## Tl4CdI6 [P4/mnc]
r2SCAN-L results
volume: 39.0 Å³/atom
experimental value: volume = 37.20 Å³/atom (293 K, diffraction)